DFT results

adsorbed O₂ on Ru(101̄5)
functional: detailed balance with unit sticking on r²SCAN+rVV10//rev-vdW-DF2
remark: the same calculation in rev-vdW-DF2 missed its lab check on binding energies; some starts fell apart, so it may be short-lived
log10 of the desorption rate constant in s⁻¹ at 200 °C: -13.1
log10 of the desorption rate constant in s⁻¹ at 300 °C: -8.0
log10 of the desorption rate constant in s⁻¹ at 400 °C: -4.4

baddeleyite-type hafnium oxide, Sn–vacancy complex (Sn(Hf)–Vac(O)), 3-coordinate O site, mean O–Hf bond length 2.08 Å, spin-only moments 0 μB (charge +2) and 1 μB (charge +1), charge +1 in a higher-lying local minimum
functional: HISS
remark: one charge is never the lowest (negative U); the host also self-traps holes; such values missed their lab check
luminescence band width at 0 K for capture of a hole by the defect with charge +1: 0.58 eV

α-cristobalite SiO2(101) with 4.9 single silanols per nm², after adsorbing 4.9 HF per nm², 1.63 nm² cell
functional: r²SCAN+rVV10
avg. Bader partial charge prior to modification, surface O binding 1 added H: -1.45 e
avg. Bader partial charge, surface O carrying 1 added H, after modification: -1.22 e

clean (1̄11) face of ZrO₂ in the monoclinic phase, N atom (bonded to 2 C and Si, and to Zr of the surface) of intact adsorbed SiMe3(NMe2), θ = 0.75 nm⁻²
functional: r²SCAN ΔSCF on r²SCAN+rVV10 geometries
remark: its lab check passed, but had no case like this
N 1s binding energy (referenced to the vacuum level of the adsorbate-free surface, calibrated to one measured line): 404.21 eV

F dopant at the O site of amorphous In-Ga-O with cation ratio In:Ga = 3:1, on a threefold-coordinated O site with Ga (1.93, 1.93 Å) and In (2.13 Å) neighbors in the pristine host
functional: DD-PBE0
remark: a learned potential made the glass; not checked against measurements; one site in one model
reaction energy for filling the oxygen vacancy with ½F₂ (charge state 0 → +1, Fermi level at the CBM, negative if favorable): -4.21 eV
reaction energy for filling the oxygen vacancy with ½F₂ (charge state +2 → +1, Fermi level at the CBM, negative if favorable): -3.74 eV

elementary step SiCl₃CH₂CHCH₂* → SiCl₂CH₂CHCH₂* + Cl* on the Si-terminated (011) surface of IrSi (axes b < a < c)
functional: harmonic transition-state theory on rev-vdW-DF2
remark: this method missed its lab check on barriers
lg(k_fwd/s⁻¹) at 200 °C: 3.6
lg(k_fwd/s⁻¹) at 300 °C: 5.1
lg(k_fwd/s⁻¹) at 400 °C: 6.1
log10 of the reverse rate constant in s⁻¹ at 300 °C, per site at unit coverages: -8.5
log10 of the reactive sticking probability at 300 °C: -3.1

a-InGaZnO₄ model prepared by cooling at 3 K/ps, O atom (of a hydroxyl; neighbours Ga at 2.00 Å (which has 5 O), In at 2.17 Å (6 O); H at 0.987 Å; 0.99 Å from the defect) at interstitial H (charge -1; as a hydroxyl; nearest metals Ga at 2.4 Å, In at 2.5 Å, In at 2.8 Å, In at 3.2 Å and Zn at 3.3 Å)
functional: r2SCAN meta-GGA
remark: such values missed their lab check; a learned potential made the glass; it may ionize in a larger cell; metals trap two of the electrons, and in HSE06 such forms are almost never as stable as charge +1; includes a lasting rearrangement of the glass; the sign means little, as η is near 1
¹⁷O quadrupole coupling constant (C_Q): 5.06 MHz
quadrupole asymmetry parameter η: 0.97

reaction Mo((CH3)3CN)(N(CH3)2)2* → Mo(N(CH3)2)2* + (CH3)3CN* on Mo(321)
functional: r²SCAN+rVV10//rev-vdW-DF2
remark: the same calculation in rev-vdW-DF2 missed its lab check
intrinsic activation energy of the surface step, from the adsorbed reactant: 0.37 eV

amorphous Si3N4 with 4.3 NH2 and 4.3 NH per nm², etch step (*N)2(*NH)SiF + HF(g) + H2O(g) → (*N)(*NH)SiF2 + *NH + H2O(g) (HF breaking the Si-N back bond (to *N), with H2O as the proton's relay), at the Si that starts bonded to F at 1.61, N at 1.70, N at 1.78 and N at 1.82 Å, whose 1.78 Å bond breaks, 1.16 nm² cell
functional: r²SCAN+rVV10
remark: not checked against measurements; a better way to the gas may need less; its edge-sharing tetrahedra may be unusually reactive; one patch of a glass that a learned potential made; one site of one small amorphous model; the surface is metastable, as it has a lower form
desorption energy E_des of the volatile product: 0.58 eV

gas-phase dissociation AlH(OiPr)⁻ → AlH⁻ + OiPr
functional: ωB97M-V//ωB97X-D3(BJ)
remark: not checked against measurements
dissociation energy at 0 K: 4.51 eV

gaseous c-C3F6O, name: hexafluoropropylene oxide
functional: PBE0-D3(BJ)//ωB97X-D3(BJ)
remark: not checked against measurements
IE_ad (rearranged cation structure): 10.58 eV
electron affinity (adiabatic, anion rearranged): 1.78 eV
vertical electron detachment energy of the rearranged anion: 4.84 eV

gaseous RuEt(CO)⁻, singlet, anion of: carbonyl(ethyl)ruthenium
functional: PBE0-D3(BJ)//ωB97X-D3(BJ)
remark: a ground state's spin is unsure
singlet-to-triplet electronic energy change: 0.02 eV

pristine rhodium (111) substrate, C atom (in C5O5W; bonded to O and W; one of 2 alike) of the adsorbed product of the step W(CO)5* → W(CO)4* + CO* (earlier: W(CO)6 dissociates at its bond to CO), θ = 1.01 nm⁻²
functional: r²SCAN on r²SCAN+rVV10 geometries
remark: the product may have lower forms
net Bader charge of the carbon atom in the ground state: 0.85 e
Bader charge on core-ionised C, counting the hole's positive charge: 0.19 e
change in adsorbate Bader electron population from the ground state to the core-hole state (overestimates electron transfer): 0.94
initial-state ΔBE(C 1s) range across like atoms (max − min): 0.08 eV

amorphous Si2N2O with 1.7 NH2, 3.4 OH and 3.4 NH per nm², etch step (*NH)(*O)SiF2 + H2O(g) → (*NH)SiF2(OH) + *OH (H2O breaking the Si-O back bond; once the site has reacted with 1 HF), at the Si that starts bonded to F at 1.58, F at 1.60, O at 1.62 and N at 1.68 Å, whose 1.62 Å bond breaks, 1.18 nm² cell
functional: r²SCAN+rVV10
remark: not checked against measurements; one patch of a glass that a learned potential made; one site of one small amorphous model; the surface is metastable, as it has a lower form
E_ads of the reactant (negative if bound): -0.52 eV
reaction energy ΔE at the best site identified (product minus isolated reactants): -0.45 eV

an adlayer of atomic C on N-terminated ε-TaN(10-11), 1.12 nm² cell
functional: r²SCAN+rVV10//rev-vdW-DF2
remark: not checked against measurements; the surface itself rearranges; lies above a mixture of thinner and denser layers in rev-vdW-DF2
ΔEf per adsorbate at 7.1 nm^-2 vs. CH₄(g) and H₂(g), mean: 2.93 eV

D022 NbPd₃ (I4/mmm)
functional: RPBE
lattice parameter a: 3.9582 Å
c lattice constant: 8.135 Å
expt.: a = 3.87, c = 7.96 Å (diffraction)